Computed values

At the PBEsol level, OsRe (P-6m2) (compare: elements) shows a V0 (PBEsol) of 14.19 Å3/atom and a PBEsol formation energy of -0.085 eV per atom.

At the PBEsol level, the (041) surface of Ca3Ni2Ge3 (Cmcm) (no spin) shows an E_surf of 0.83 J/m^2.

At the r2SCAN level, the Al4W (0 4 1) surface (Cm) shows an E_surf of 1.61 J/m^2.

According to r2SCAN+rVV10, Mg2Rh (I4/mmm) has a formation energy from the elements of -0.40 eV per atom.

At the r2SCAN level, the (101) surface of LuRuB2 (Pnma) shows an E_surf of 2.10 J/m^2.

According to r2SCAN, the PbZnLa (0001) surface (P6_3/mmc) has an electron work function of 1.95 eV.

According to r2SCAN, tetragonal scheelite bismuth vanadate (I4_1/a) has an atomic volume of 12.7 Å3/atom. As measured, BiVO4 (Pbcn) has a volume of 13.44 Å³/atom (diffraction).

According to the study of a defect (r2SCAN+rVV10, against HSE06's band edges), interstitial H in Hg2CdTe2S (Cmc21) has a defect formation energy at mid-gap under the most favorable growth conditions of 0.90 eV.